Computed values

Q: What does linear response in PBEsol give for Li2ZnAl (space group F-43m)?
A: The electron-phonon coupling constant λ is 0.30.

Q: What does r²SCAN+rVV10 give for Cs2PdI6 (space group Fm-3m)?
A: The electric field gradient V$_{zz}$ at the I site is 78.85 10²¹ V/m², the iodine quadrupole asymmetry parameter is 0.00 and the highest ¹²⁷I nuclear quadrupole resonance (NQR) frequency is 393.5 MHz.

Task: estimate the r²SCAN+U result for Nd$_{2}$CoAlO$_{6}$ (space group R-3).
Answer: average volume per atom 10.7 Å³ per atom

Task: estimate the r2SCAN result for AcCoN$_{3}$ (space group C2/m).
Answer: fractional contribution of intermode tunnelling to κ$_{ph}$ at room temperature from the phonon Boltzmann equation in r2SCAN 6 %, anisotropy factor κ$_{lat}$(max)/κ$_{lat}$(min) at room temperature from the BTE with the r2SCAN meta-GGA 2.12, worst-direction phonon thermal conductivity k$_{ph}$ at room temperature (Boltzmann transport, r2SCAN) 1.77 W m⁻¹ K⁻¹, r2SCAN BTE mode-averaged phonon linewidth normalized by frequency at room temperature 3.2 %, phonon thermal conductivity κ$_{ph}$ in the direction where it is highest, from the Boltzmann equation with r2SCAN at room temperature 3.76 W m⁻¹ K⁻¹ and phonon mean free path at 50% cumulative lattice thermal conductivity at room temperature (BTE, r2SCAN) 24.6 nm

Q: What does HSE06 give for Cu2ZnB2Se5 (space group C2)?
A: The E$_{f}$ is -0.33 eV atom⁻¹.

Task: estimate the r²SCAN+rVV10 result for SrNi$_{2}$Si (space group Pmmn).
Answer: intraband plasma frequency maximised over crystal directions 4.90 eV and range of the plasma energy ħω_p over all directions (highest minus lowest) 3.80 eV

Task: estimate the r2SCAN result for ThIr$_{2}$Ge$_{2}$ (space group P4/nmm).
Answer: average volume per atom 18.4 Å³ per atom

Q: What does r²SCAN+rVV10, from the Fermi surface give for LaCuP$_{2}$ (space group P4/nmm)?
A: The mean plasma frequency is 5.00 eV.

Q: What does r2SCAN give for WNiB$_{2}$ (001) (space group Pnma) (NSP calculation)?
A: The WF is 5.05 eV.

Task: estimate the RPBE against the same structure result for ZrGa2 (space group Cmmm) (compare: structure).
Answer: RPBE energy relative to the lower-energy structure reported for its trial -10 meV atom⁻¹

Q: What does r2SCAN give for SrMg$_{2}$MoN$_{4}$ (space group I-42m)?
A: The E$_{f}$ is -0.99 eV atom⁻¹.

Task: estimate the r2SCAN result for KNaAl$_{2}$Te$_{4}$ (space group I422).
Answer: electronic dielectric constant 5.94, frequency of the lowest Γ-point optical mode 18 cm^-1, maximum zone-center phonon frequency with LO-TO splitting 343 cm^-1 and vibrational frequency of sodium moving in phase with its own copies 72 cm^-1

Task: estimate the r²SCAN+rVV10 result for Pd$_{2}$Cu$_{2}$Cd$_{3}$Sn (space group R-3m).
Answer: ρ$_{calc}$ 10.14 g/cm³, formation energy with respect to competing phases 41 meV atom⁻¹, E$_{coh}$ 3.30 eV atom⁻¹ and DOS at the Fermi level 0.30 per eV per atom

Q: What does r2SCAN give for Nd2Ti2O5Se2 (space group I4/mmm)?
A: The average volume per atom is 16.6 Å³ per atom.

Task: estimate the r²SCAN+rVV10, from the optical spectrum result for Rb$_{2}$PdH$_{3}$ (space group Immm).
Answer: Drude plasma energy ħω_p 3.28 eV

Q: What does r2SCAN give for HfTaB$_{4}$ (space group Immm)?
A: The E$_{f}$ is -0.88 eV atom⁻¹.

Q: What does a symmetry test for piezoelectricity give for Ca$_{2}$MgTeO$_{6}$ (space group R-3)?
A: The maximum piezoelectric energy-harvesting FOM (e$_{31}$,f)²/(ε_0ε_r) is 0.0 GPa, the hydrostatic charge constant (d$_{h}$) is 0.0 pC/N, the maximum shear-mode piezoelectric charge coefficient is 0.0 pC/N and the maximum thickness-shear electromechanical coupling coefficient k² is 0.0 %.

Task: estimate the r2SCAN result for NaBiTi$_{2}$O$_{6}$ (space group Pmm2).
Answer: net magnetization 0.00 μ_B/atom

Q: What does r2SCAN give for BaAc$_{2}$Te$_{4}$ (space group I-42d)?
A: The electronic dielectric constant is 8.11.

Q: What does r²SCAN+rVV10 give for Y$_{2}$RuI$_{2}$ (space group P-3m1)?
A: The ρ$_{calc}$ is 5.79 g/cm³, the formation energy with respect to competing phases is 192 meV atom⁻¹, the E$_{coh}$ is 4.55 eV atom⁻¹ and the DOS at the Fermi level is 0.21 per eV per atom.

Q: What does HSE06 give for ZnIn$_{2}$S$_{4}$ (space group P3m1)?
A: The theoretical direct gap E$_{g}$^dir is 1.07 eV.
In experiments on ZnIn2S4 (hexagonal, P63mc), the band gap is 2.4 eV (powder, UV-vis diffuse reflectance).

Q: What does r²SCAN+rVV10 give for Pb$_{2}$ThGe$_{2}$O$_{8}$ (space group C2/m)?
A: The ρ$_{calc}$ is 8.08 g/cm³ and the E$_{coh}$ is 5.57 eV atom⁻¹.

Task: estimate the r²SCAN+rVV10 result for In$_{2}$Te$_{5}$(I) (space group Cc).
Answer: net magnetization 0.00 μ_B/atom

Task: estimate the r²SCAN+rVV10 result for MgWO4 (space group C2/m).
Answer: ρ$_{calc}$ 6.02 g/cm³, formation energy with respect to competing phases 43 meV atom⁻¹ and E$_{coh}$ 6.25 eV atom⁻¹
Measurements on MgWO4 (P2/c) find a density of 6.89 g/cm³.

Q: What does PBE give for Ti$_{3}$IrN (space group I4/mcm)?
A: The current spin polarisation (positive for majority spin) is 0.0 % and the ratio of the highest to the intermediate plasma energy ħω_p is 1.2.

Task: estimate the r2SCAN result for CaAsO$_{2}$Cl (space group P2$_{1}$/m).
Answer: theoretical E$_{P}$ at the smallest direct gap 0.26 eV

Task: estimate the PBEsol, quasi-harmonic to first order result for PuCr$_{2}$B$_{6}$ (space group Immm).
Answer: α$_{L}$ (directional mean, 300 K, PBEsol) 5.4 ppm/K, average linear thermal expansion coefficient from 300 to 1000 K calculated with PBEsol 7.4 ppm/K, thermodynamic Gruneisen parameter γ$_{th}$ from PBEsol at room temperature 1.30 and α$_{V}$ B$_{T}$ (300 K, PBEsol) 3.92 MPa/K

Q: What does r²SCAN+D4 give for ScTeI (space group Pmmn) (orbitals: I Sc Te)?
A: The theoretical band gap of the free-standing monolayer is 1.13 eV.

Q: What does r2SCAN give for Li$_{3}$PbSn$_{2}$ (space group P4/mmm)?
A: The electron-phonon resistivity at room temperature along the direction of highest conductivity is 9.37 μΩ cm, the resistivity anisotropy ρ$_{max}$/ρ$_{min}$ is 2.28, the Ziman resistivity ρ$_{e}$-ph at T = 77 K (r²SCAN) is 2.39 μΩ cm, the r2SCAN phonon-limited TCR at room temperature is 0.347 % per K, the r2SCAN Drude scattering time τ at room temperature is 5.9 fs and the plasma energy ħω_p (r2SCAN) is 8.48 eV.

Q: What does r2SCAN give for Cs$_{4}$NaHf$_{3}$H$_{2}$F$_{19}$ (space group P2$_{1}$/m)?
A: The ρ$_{calc}$ is 4.92 g/cm³, the formation energy with respect to competing phases is -8 meV atom⁻¹ and the E$_{coh}$ is 5.00 eV atom⁻¹.

Q: What does r2SCAN give for RbCuBeSe$_{2}$ (space group I-4m2)?
A: The E$_{f}$ is -0.82 eV atom⁻¹.

Q: What does PBEsol, Reuss's bound at 300 K give for K$_{2}$Mo$_{3}$As$_{3}$ (space group P-6m2)?
A: The PBEsol Reuss bulk modulus K$_{R}$ at room temperature is 30.3 GPa.